Simulation summary

orthorhombic Cs₂CdGe₃S₈ (P2₁2₁2₁), r2SCAN+rVV10 optimized structure | r2SCAN0 | computed Eg (direct) 4.33 eV; vs measured: band gap = 3.38 eV (orthorhombic)
monoclinic Pb₂Nb₂O₃(SeO₃)₄ (C2/c), r2SCAN-optimized structure | LC-ωPBE | computed Eg (direct) 8.97 eV
Ba2CuTeO6 (C2/m), on the r2SCAN structure | GLLB-SC | computed Eg (direct) 1.81 eV
orthorhombic Ba₂In₂Se₅ (Pbca) | LAK | computed Eg (direct) 2.13 eV
sulvanite copper niobium sulfide (P4̄3m) | vdW-DF-cx | computed Eg (direct) 2.08 eV
olivine-type cadmium orthogermanate | DFT (LDA) | computed Eg (direct) 1.15 eV
tetragonal InPS₄ (I4̄), r2SCAN-optimized structure | HLE17 | computed Eg (direct) 2.93 eV; vs measured: band gap = 3.44 eV
LiGaS2 (Pna21), on the r2SCAN structure | G0W0@r2SCAN | computed Eg (direct) 4.92 eV; vs measured: band gap = 4.15 eV (orthorhombic Pna21, single crystal, optical absorption)